Computed values

DFT-PBEsol gives CaY2ZrAs4 (P2/m, No. 10) a density of states within about 0.4 eV of the Fermi level of 0.182 states/eV per atom.
DFT (r2SCAN) gives nickel-site copper (next to 8 Fe and 4 Ni) in Fe3PtNi3 (I4mm, No. 107) (1 in 15) a density of states within about 0.4 eV of the Fermi level of 0.856 states/eV per atom, a spin polarisation near the Fermi level of -62.20 %, a net spin moment of the cell of 54.16 μB and a largest spin moment on one atom of 2.984 μB.
DFT-PBEsol gives a neutral native nickel interstitial in SrNi6P2 (P4/mmm, No. 123) (36-atom cell) a density of states within about 0.4 eV of the Fermi level of 1.095 states/eV per atom, a spin polarisation near the Fermi level of -6.04 % and a largest spin moment on one atom of 0.162 μB.
r2SCAN+SOC predicts that a neutral gallium antisite on the nitrogen site (site 1 of 2) in Hf5Ga2N3 (R-3m, No. 166) (40-atom cell) has a density of states within about 0.4 eV of the Fermi level of 0.336 states/eV per atom.
TM predicts that half-Heusler MnIrSn has a density of states within about 0.4 eV of the Fermi level of 0.787 states/eV per atom, a spin polarisation near the Fermi level of -35.28 % and a largest spin moment on one atom of 3.614 μB.
DFT (r2SCAN) gives Ti3Cu4 (I4/mmm, No. 139) a density of states within about 0.4 eV of the Fermi level of 0.476 states/eV per atom, a spin polarisation near the Fermi level of 3.66 % and a largest spin moment on one atom of 0.413 μB. Measurements on Ti3Cu4 (I4/mmm) find an ordered moment of 0.17 μB (single crystal, for Ti, 5 K, single-crystal neutron diffraction).
HISS predicts that aluminum-site silicon in Cr2AlC (R-3m, No. 166) (1 in 7) (remark: doubtful: the result may owe much to the strain of another method's geometry) has a density of states within about 0.4 eV of the Fermi level of 0.233 states/eV per atom, a spin polarisation near the Fermi level of -1.25 %, a net spin moment of the cell of 31.24 μB and a largest spin moment on one atom of 2.404 μB.
r2SCAN+SOC predicts that lanthanum-site barium (next to 10 Ge and 2 Pt) in La2PtGe3 (Pmm2, No. 25) (1 in 8) has a density of states within about 0.4 eV of the Fermi level of 0.410 states/eV per atom.
DFT-PBEsol predicts that La4Te3S (R-3m, No. 166) has a density of states within about 0.4 eV of the Fermi level of 0.629 states/eV per atom.
DFT-PBEsol gives Nb5PdSe8 (P1, No. 1) (close pair) a density of states within about 0.4 eV of the Fermi level of 0.464 states/eV per atom and an interaction energy of the pair (negative for attraction) of 0.098 eV.
BEEF-vdW predicts that selenium-site arsenic (site 2 of 3) in NiV2Se6 (C2/m, No. 12) (1 in 18) has a density of states within about 0.4 eV of the Fermi level of 0.421 states/eV per atom.
DFT-PBEsol gives a neutral lanthanum antisite on the silver site in LaAg3Zn2 (P6/mmm, No. 191) (36-atom cell) a density of states within about 0.4 eV of the Fermi level of 0.532 states/eV per atom.
r2SCAN+D3(BJ)-ATM gives zirconium-site hafnium (site 4 of 4) in Zr5Te6 (P-3m1, No. 164) (1 in 15) a density of states within about 0.4 eV of the Fermi level of 0.543 states/eV per atom.
r2SCAN+SOC predicts that silicon-site silver in ThSi2-type YSi2 (1 in 20) has a density of states within about 0.4 eV of the Fermi level of 0.390 states/eV per atom.
BEEF-vdW gives As substituting for Pd in MnP-type PdSi (Pnma) (1 in 16) a density of states within about 0.4 eV of the Fermi level of 0.322 states/eV per atom.
optB86b-vdW gives SrTiIr (P4/nmm, No. 129) a density of states within about 0.4 eV of the Fermi level of 0.909 states/eV per atom.